Computed values

rhombohedral Ge1 O3 Zn1 (R3c), at the lattice parameters of ZnSnO<sub>3</sub> | TPSS | calculated E<sub>gap</sub> 0.33 eV
Sb2 Te3, 2D form, ε<sub>biax</sub> = +0.5% in plane | DFT-HSE06 | calculated E<sub>gap</sub> 0.96 eV
WSTe (Pm) | DFT-r2SCAN | calculated E<sub>gap</sub> 0.00 eV
wurtzite BeO | RPBE | calculated E<sub>gap</sub> 7.74 eV [lab value: band gap = 10.6 eV (wurtzite)]
trigonal Mg1 O2 Zn1 (P3m1), (0001)-plane biaxial strain: +0.5% | GW (G0W0 from PBE) | calculated E<sub>gap</sub> 3.08 eV [lab value: Mg1 O2 Zn1 (alloy, P63mc): band gap = 4.5 eV (film)]
AgAlSeS (I212121) | PBE0 | calculated E<sub>gap</sub> 3.27 eV
BaSc2ZrS4 (C2/m), +0.75% biaxial strain in the (001) plane | DFT-PBEsol | calculated E<sub>gap</sub> 0.00 eV
tetragonal Ba1 Ca1 O6 Zr2 (P4mm) | PBE0@PBE | calculated E<sub>gap</sub> 5.61 eV
Zr3ScN (Pm-3m), at 1.5 GPa | WC | calculated E<sub>gap</sub> 0.00 eV
Ta2W3 (Fmmm), -2% uniaxial strain along [100] | DFT-PBEsol | calculated E<sub>gap</sub> 0.00 eV
tetragonal As1 Ga6 P5 (P-4m2), +1% strain along the [100] axis, no transverse cell relaxation | HSE06@PBE | calculated E<sub>gap</sub> 2.07 eV
ε-FeSi (P2<sub>1</sub>3) | DFT-PBE | calculated E<sub>gap</sub> 0.16 eV [lab value: band gap = 0.05 eV (B20, at low temperature, approximate)]